Calculated properties

With r2SCAN0, we obtain for filled skutterudite EuRu4Sb12 a local spin moment on Eu of 6.99 Bohr magnetons.
With LDA, we obtain for hexagonal Y5Sn3 (space group #193) a ΔH_f of -0.84 eV atom⁻¹. Experimentally, it has a formation enthalpy of -582.4 kJ/mol (calorimetry).
Calculations on rock salt RbCl with r2SCANh yield a cell volume per atom of 36.1 Å^3/atom. Experiment gives RbCl (Fm-3m) a volume of 35.63 Å³/atom (diffraction).
With AM05, we obtain for HgCr2Se4 (space group Fd-3m) a longitudinal sound speed c_l of 3.94 km/s, a transverse acoustic velocity of 1.92 km/s and a Debye temperature θ_D of 228 K. Experiment gives it a Debye temperature of 540 K (spinel, high temperature range).